DFT results

- Bi2TeSe2 [P3m1]: r2SCAN with spin-orbit coupling r2SCAN+SOC band gap 0.05 eV [experimental value: Bi2TeSe2 (alloy, R-3m): band gap = 0.25 eV (ARPES at 10-80 K)]